Computed values

HfZrN2O in I4mm (+1.5% uniaxial strain along [110]) was studied in r2SCAN, where its energy relative to the unstrained cell equals 2.845 meV/atom and its uniaxial stress, positive in tension equals 3.609 GPa.

Within PET-OMAD-S (machine-learned potential), NaSnH in Ama2 is found to have a bulk modulus of 20 GPa.

InB4NAs4 in R3m was studied in MACE-MPA-0 (machine-learned potential) (remark: without LO-TO splitting), where its highest zone-center phonon equals 634 cm⁻¹.

Sr3S2Se in P-3m1 was studied in LDA, where its bulk modulus equals 56 GPa.

Within PET-OMAD-S (machine-learned potential), Ti2SiGe in P2/m is found to have a volume of 15 Å³ per atom.

Within PBEsol, MgCdZr2Zn2 in Imma is found to have a bulk modulus of 80 GPa.

Within optB86b-vdW, LuScHf2Ge8 in Cm is found to have a formation energy of -0.6 eV per atom.

Within SevenNet-0 (machine-learned potential), Mg3N2 in P6_3/mmc (-1.5% biaxial strain in the (0001) plane) is found to have a volume of 13 Å³ per atom.

Within PET-OMat-S (machine-learned potential), SnZrSe4 in I-4 is found to have an elastic constant C44 of 7.82 GPa, a Poisson's ratio (Hill average) of 0.247, a longitudinal speed of sound in a polycrystal of 1.926 km/s, a transverse speed of sound in a polycrystal of 1.116 km/s and an elastic Debye temperature of 113.0 K.

Within r2SCAN+SOC, TaNbC in P31m is found to have a volume of 14 Å³ per atom.

Within LDA, TiNi5Sb in P4/mmm (on the lattice of TiPd5Sb) is found to have a density of states within about 0.2 eV of the Fermi level of 0.604 states/eV per atom.

Pb2Hg4Se3S3 in P1 was studied in r2SCAN+rVV10, where its hole mass (harmonic mean over directions) equals 1.093 m_e.

Within SOGGA11, YZrAl4 in F-43m (remark: without LO-TO splitting) is found to have a highest zone-center phonon of 407 cm⁻¹.

LaSnSbS6 in P312 was studied in HSE06, where its formation energy equals -0.8 eV per atom.

Within r2SCAN+D4, BiSb3O8 in C2 (+3% biaxial strain in the (001) plane, other dimensions held) is found to have a mean electronic relative permittivity of 4.896 and a long-wavelength refractive index (mean over directions) of 2.213.

SiS2 in Fdd2 was studied in HSE06, where its theoretical band gap equals 4.2 eV.

K2NaIrF6 in Fm-3m was studied in PBEsol (remark: without LO-TO splitting), where its highest zone-center phonon equals 584 cm⁻¹.

BaCu2Si in Pmmn was studied in r2SCAN, where its phonon-limited resistivity at 300 K equals 29 μΩ cm.

LiPbNO in R3m was studied in LDA (remark: doubtful: it includes the strain energy of another functional's geometry), where its formation energy equals -0.6 eV per atom.

CaMgAg2Zn in F222 was studied in BEEF-vdW, where its volume equals 23 Å³ per atom.

K4AuCl3 in Pm-3m was studied in N12-SX, where its electron effective mass equals 0.63 electron masses.

Within r2SCAN+rVV10, Ag3ZrF7 in Cm (on the lattice of Ag3TiF7) is found to have a theoretical smallest direct gap of 1.880 eV.

In3Al2GaP5Bi in Cm was studied in r2SCAN+SOC (remark: doubtful: it includes the strain energy of another functional's geometry), where its formation energy equals -0.4 eV per atom.

Within HSE06, Ta2O5 in Cmmm (+3.6% biaxial strain in the (100) plane) is found to have a theoretical band gap of 3.5 eV. In the lab, unstrained Ta2O5 (Amm2) shows a band gap of 4.0 eV (powder, diffuse reflectance).